Calculated properties

BeNb$_3$O$_6$ in No. 36
functional: r2SCAN
volume: 11.2 Å³ per atom

YCu$_2$O$_4$ in No. 15
functional: r2SCAN
volume: 10.8 Å³ per atom

Mg$_2$Pd$_6$Ag in No. 136
functional: r2SCAN
volume: 15.4 Å³ per atom

Li$_5$N in No. 51
functional: r2SCAN
volume: 14.5 Å³ per atom

Na$_3$BaCrW$_2$ReO$_{12}$ in No. 13
functional: r2SCAN+U
volume: 11.7 Å³ per atom

BiRu3O9 in P3c1
functional: r2SCAN+rVV10
volume: 12.2 Å³ per atom

Li$_2$SrCr$_2$Se$_5$ in No. 1
functional: r2SCAN
volume: 21.7 Å³ per atom

Al$_2$BiP in No. 122
functional: r2SCAN+rVV10
volume: 25.4 Å³ per atom

W$_2$ReSi in No. 131
functional: r2SCAN
volume: 14.6 Å³ per atom

BeMn$_2$F$_6$ in No. 15
functional: r2SCAN+U
volume: 11.9 Å³ per atom

CoRuWTe$_6$ in No. 186
functional: r2SCAN+rVV10
volume: 24.6 Å³ per atom

LaFe$_2$Ga$_6$ in No. 123
functional: r2SCAN
volume: 16.9 Å³ per atom

Ga$_2$SiO$_5$ in No. 150
functional: r2SCAN
volume: 11.7 Å³ per atom

ScVO$_4$ in No. 13
functional: r2SCAN
volume: 10.2 Å³ per atom
observed: ScVO4 (I41/amd): volume = 11.72 Å³/atom (diffraction)

Cu2Ga2O5 in P-1
functional: r2SCAN
volume: 10.3 Å³ per atom

BaCoGaN2 in P21
functional: r2SCAN
volume: 17.6 Å³ per atom